With RPBE, we obtain for NbCo3 (#186) a lattice constant a of 4.749 Å and a lattice constant c of 15.619 Å.

With HSE06, we obtain for B20 PdGa a lattice constant a of 4.922 Å. In the lab, it shows a = 4.897 Å (295 K, Guinier powder X-ray diffraction).

Calculations on Ca2CuO3 (#71) with r2SCAN0 yield a lattice constant a of 3.232 Å, a lattice constant b of 3.747 Å and a lattice constant c of 12.177 Å. Experiment gives Ca2CuO3 (Immm) a = 3.259, b = 3.779, c = 12.239 Å (diffraction, on the paper's own axes).

With r2SCAN+D4, we obtain for Cs2CrO4 (Pnma) a lattice constant a of 8.413 Å, a lattice constant b of 6.268 Å and a lattice constant c of 11.165 Å. As measured, Cs2CrO4 (Pnma) has a = 8.363, b = 6.226, c = 11.135 Å (diffraction, on the paper's own axes).